DFT results

MACE-MPA-0 (machine-learned potential) predicts that IrCo<sub>5</sub> (space group #12) has a V/N of 11.7 Å³ per atom.
PET-OMat-S+D3(BJ) (machine-learned potential) predicts that Al<sub>3</sub>AsSb<sub>2</sub> (space group #25) has a θ<sub>D</sub> from the mean sound velocity of 305.2 K.
MS1 gives WZrBaO<sub>6</sub> (space group #149) an electron band mass of 2.39 m0.
DFT-r2SCAN gives CuAuYSi<sub>2</sub> (space group #119) a V/N of 17.0 Å³ per atom.
r2SCAN+D3(BJ) predicts that delta-AuSn (space group P63/mmc) (+2.4% biaxial strain in the (0001) plane) has a V/N of 23.2 Å³ per atom. When unstrained AuSn (P63/mmc) is measured, the volume is 22.35 Å³/atom (diffraction).
DFT-r2SCAN gives zinc-blende GaN (space group F-43m) (+1.5% shear strain between [110] and [001]) a strain energy of 1.289 meV atom⁻¹ and a σ<sub>shear</sub> of 2.422 GPa.
PBEsol+D3(BJ) gives ordered Cd<sub>0.6</sub>Zn<sub>0.4</sub>S (space group #160) (remark: doubtful: it includes the strain energy of another functional's geometry) an E<sub>form</sub> of -0.70 eV/atom.
DFT-PBEsol gives BaPdInSi2 (space group I4mm) an E<sub>form</sub> of -0.50 eV/atom.
DFT-PBEsol gives PbSi<sub>2</sub>CGe<sub>2</sub> (space group #44) a V/N of 21.0 Å³ per atom.
DFT-PBEsol predicts that ZnAgMg (space group #74) has an intrinsic resistivity at 300 K of 8.2 μΩ·cm.
DFT-r2SCAN predicts that CaRb<sub>2</sub>Cl<sub>2</sub>I<sub>2</sub> (space group #139) ((001)-plane biaxial strain: +1%) has an ε<sub>⊥</sub> (normal to the (001) plane) of -0.416 %.
DFT-HSE06 predicts that CdCN2 (space group R-3m) (+1.5% shear strain between [0001] and [11-20]) has a lowest q = 0 optical phonon frequency ν<sub>opt</sub> (minus sign if imaginary) of 180.4 cm-1.